First-principles data

γ-Si3N4 by PBEsol -> energy of formation -1.15 eV per atom [measured: formation enthalpy -776 kJ/mol (powder, oxide melt drop solution calorimetry)]
K2Au2SnS4 (space group P-1) by BEEF-vdW -> energy of formation -0.74 eV per atom
orthorhombic YTiO3 by HSEsol -> energy of formation -3.53 eV per atom
OsGe2 (space group C2/m) by r²SCAN+rVV10 -> energy of formation -0.07 eV per atom
YbAgGe (space group P-62m) by vdW-DF-cx -> energy of formation -0.56 eV per atom
C15 ZrMo2 (space group Fd-3m) by PBE+D3 -> energy of formation -0.12 eV per atom [measured: formation enthalpy -0.06011 eV/atom (powder, high-temperature direct synthesis calorimetry)]
AgPd(IO3)3 (space group P-1) by PBEsol (remark: it relaxed far from the starting structure) -> energy of formation -0.33 eV per atom
LuFe2O4 (space group R-3m) by MS2 -> energy of formation -2.08 eV per atom
Li(H2SeO3)(HSeO3) (space group Pc) by optB88-vdW -> energy of formation -1.14 eV per atom [measured: formation enthalpy -1371.7 kJ/mol (single crystal, 298.15 K, solution calorimetry)]
Tm2S3 (space group Ia-3) by vdW-DF3-opt2 -> energy of formation -2.18 eV per atom
Pd2HfGa (space group Fm-3m) by HSE06 -> energy of formation -0.86 eV per atom
K2AgVS4 (space group Fddd) by LAK -> energy of formation -1.14 eV per atom